Within DFT (r2SCAN), cubic rubidium calcium fluoride is found to have a volume of 18 Å^3/atom. In the lab, it shows a volume of 17.56 Å³/atom (diffraction).

Within DFT (r2SCAN), ScCuBe$_{4}$ (No. 187) is found to have a volume of 11 Å^3/atom.

Within DFT (r2SCAN), BaTiO2S (P4mm) is found to have a volume of 18 Å^3/atom.

Tl3Cu2Se3 (P4mm) was studied in DFT (r2SCAN), where its volume equals 25 Å^3/atom.

BaInGeH (No. 156) was studied in r²SCAN+rVV10, where its volume equals 23 Å^3/atom.

Hg$_{2}$CdBr$_{6}$ (No. 21) was studied in r²SCAN+rVV10, where its volume equals 33 Å^3/atom.

Within r²SCAN+rVV10, YHI (No. 166) is found to have a volume of 23 Å^3/atom.

Within r²SCAN+rVV10, Na$_{2}$RuONBr$_{5}$ (No. 62) is found to have a volume of 26 Å^3/atom.

Within r²SCAN+D4, SiPCl (No. 58) is found to have a volume of 23 Å^3/atom.

KAg$_{3}$S$_{2}$ (No. 164) was studied in r²SCAN+rVV10, where its volume equals 26 Å^3/atom.

K$_{2}$HBr$_{5}$ (No. 69) was studied in r²SCAN+rVV10, where its volume equals 30 Å^3/atom.

Within r²SCAN+rVV10, Na$_{8}$PdBi$_{7}$Sb$_{2}$ (No. 123) is found to have a volume of 27 Å^3/atom.

Within DFT (r2SCAN), Sc$_{2}$InC (No. 166) is found to have a volume of 19 Å^3/atom.

SnSO4 (Pnma) was studied in hybrid DFT (HSE06), where its volume equals 16 Å^3/atom. When it is measured, the volume is 13.87 Å³/atom (diffraction).

Within DFT (PBEsol), Nb$_{12}$AlGe$_{2}$Te (No. 202) is found to have a volume of 17 Å^3/atom.

Within r²SCAN+U, NiInO$_{3}$ (No. 146) is found to have a volume of 11 Å^3/atom.